Computed values

CsKH₂ [R3m, #160] by SevenNet-0 (machine-learned potential) -> cell volume per atom 28.3 Å^3/atom
Cs₃As [Fm3̄m, #225] by PET-OMAD-S (machine-learned potential) -> cell volume per atom 40.6 Å^3/atom; vs expt.: Cs3As (P63cm): volume 46.77 Å³/atom (293 K, diffraction)
Ti₄RhPd [P4/mmm, #123] by r²SCAN+SOC -> mean density of states in a window of roughly ±0.2 eV centred on E_F 0.619 states/eV per atom
Sn₂PbSi [P3m1, #156] by LDA (remark: doubtful: it includes the strain energy of another functional's geometry) -> ΔH_f 0.22 eV per atom
Cd2SnPbPAs3 [P1] by GGA-PBEsol -> incompressibility 54 GPa
Nb₃Co [Pm3̄n, #223] by LDA -> cell volume per atom 15.4 Å^3/atom
MgCuNiAl [F4̄3m, #216] by HSE -> lowest optical phonon frequency at Γ (imaginary shown as negative) 127.9 cm^-1
In5PAs4 [I-4m2] by PET-OMAD-S (machine-learned potential) -> Hill-averaged shear modulus G_H 26.33 GPa, Hill Young's modulus E_H 68.20 GPa, C11 97.16 GPa, C12 25.46 GPa, C13 44.19 GPa, C33 77.26 GPa
Al₂SeS [R3m, #160] by PET-OMAD-S (machine-learned potential) -> ΔH_f -0.52 eV per atom
NbCoSi [F4̄3m, #216] by M08-SO -> computed E_g (direct) 3.925 eV
GaAl₄P₂As₃ [I4̄m2, #119] by r²SCAN+rVV10 -> ΔH_f -0.60 eV per atom
FeCo₅ [P6̄2m, #189] by TASK -> mean density of states in a window of roughly ±0.4 eV centred on E_F 0.888 states/eV per atom, spin polarisation of the electronic states near the Fermi level -74.43 %, maximum local spin moment 2.806 μB
Sr₅BaO₆ [C2/m, #12] by PET-MAD-S 1.6 (machine-learned potential) -> lowest optical phonon frequency at Γ (imaginary shown as negative) 88.04 cm^-1, isotropic average of the lattice thermal conductivity tensor at 300 K 4.313 W/mK, isotropic average of the lattice thermal conductivity tensor at 300 K in the absence of isotopic disorder 4.321 W/mK
CdHgZn₂S₄ [I4̄, #82] by Stillinger-Weber (force field) -> C44 32.91 GPa, ν (Hill average) 0.329, longitudinal wave velocity of the polycrystalline aggregate 4.573 km/s, v_t (polycrystal) 2.308 km/s, elastic Debye temperature θ_D 273.8 K
Sr₂IrZn [R3m, #160] by GGA-PBEsol -> resistivity ρ at 300 K 25.1 μΩ-cm
NbRuCu₂ [P4/mmm, #123] by GGA-PBEsol -> mean density of states in a window of roughly ±0.2 eV centred on E_F 0.734 states/eV per atom, Fermi velocity averaged over the Fermi surface 3.373 10⁵ m/s, Hill-averaged shear modulus G_H 62.95 GPa, Hill Young's modulus E_H 172.0 GPa, C11 288.9 GPa, C12 211.7 GPa
Ti₅Pb [Cmmm, #65] by r²SCAN+SOC -> ΔH_f -0.09 eV per atom
Sc3AlO6 [R-3] by AM05 -> conduction-band effective mass 3.19 m₀
CaPdAuAg [I4̄m2, #119] by GAM (remark: doubtful: it includes the strain energy of another functional's geometry) -> ΔH_f -0.31 eV per atom
SrCF [C2/m, #12] by SOGGA11 -> static dielectric constant 18.3
Ga4BP4Sb [R3m], at 12 GPa by HSE -> computed energy band gap 0.00 eV
KGe2H3O5 [P1] by r²SCAN (remark: doubtful) -> hole eff. mass (directional harmonic avg.) 2.771 m₀
Mg₂AuGaSe₄ [I4̄2m, #121], under 8 GPa by HSE -> computed E_g (direct) 2.302 eV
2H-NbS₂, +2.25% [11̄00]/[0001] shear strain by r²SCAN+D3(BJ) -> mean density of states in a window of roughly ±0.2 eV centred on E_F 0.888 states/eV per atom, energy difference ΔE with respect to the unstrained lattice 0.482 meV atom⁻¹, τ 0.348 GPa